| formula | space group | case | theory | result | experiment |
|---|---|---|---|---|---|
| UNiP2 | P4/nmm, tetragonal | +0.5% biaxial strain in the (001) plane | PBEsol+SOC | computed band gap 0.0 eV | - |
| wurtzite magnesium telluride | P63mc, hexagonal | -1.5% uniaxial strain along [11-20] | PET-OMat-S+D3(BJ) (machine-learned potential) | volume 33 Å³/atom | unstrained MgTe (P63mc): volume 32.42 Å³/atom (diffraction) |